r2SCAN gives NbN (I41md) an atomic volume of 10.9 Å³ per atom. As measured, NbN (Fm-3m) has a volume of 10.50 Å³/atom (diffraction).